| Crystal | Symmetry | Theory | Remark | Result | experiment |
|---|---|---|---|---|---|
| PtRb2Te2 | #71 | HSE | - | calculated minimum direct band gap 2.29 eV; bandgap calculated with spin–orbit coupling (SOC) 1.56 eV | - |
| erbium(II) chloride (ErCl2) | #194 | HSE | 4f levels left out | calculated minimum direct band gap 1.35 eV | - |
| CFe3Ga | #166 | r²SCAN | - | net magnetization 0.00 Bohr magnetons per atom | - |
| BC2Ti2V | #63 | r²SCAN | - | enthalpy of formation -0.92 eV/atom | - |
| KS2Y | #166 | r2SCAN+rVV10 | - | net magnetization 0.00 Bohr magnetons per atom | - |
| C26Mg6Nb21 | #225 | LDA | - | modulus of elasticity in shear 181 GPa; E-modulus 444 GPa | - |
| AlBe2CN (11-20) surface | #185 | r²SCAN | - | specific surface energy 1.87 J m⁻² | - |
| NaDyO2 | Fd-3m | HSE | 4f levels left out | calculated minimum direct band gap 5.68 eV | - |
| Sn3ZnZr5 | #63 | r²SCAN | - | net magnetization 0.00 Bohr magnetons per atom | - |
| N2SnSr | #166 | r2SCAN+rVV10 | - | enthalpy of formation -0.51 eV/atom | - |
| Li2MnHfO4 | I-4m2 | r2SCAN+U | - | mass density 6.21 g/cc; energy above the convex hull of competing phases 21 meV/atom | - |
| Be31CdTe32 | #215 | HSE | - | enthalpy of formation -0.49 eV/atom | - |
| NaCr4Rh(CO)20(C2HNF2)3(CN)F2 | #1 | r2SCAN+rVV10 | - | enthalpy of formation -0.72 eV/atom | - |
| beta-lanthanum metal | - | GGA-PBEsol | - | atomic volume 33.6 Å³/atom | volume 37.13 Å³/atom (diffraction) |
| Cs6Pd23RhTe12 (001) surface | #71 | RPBE | perhaps lowered by a distortion | specific surface energy 0.29 J m⁻² | - |
| ordered Sr0.5Ca0.5Te0.5Se0.5 | #186 | r2SCAN+rVV10 | - | net magnetization 0.00 Bohr magnetons per atom | - |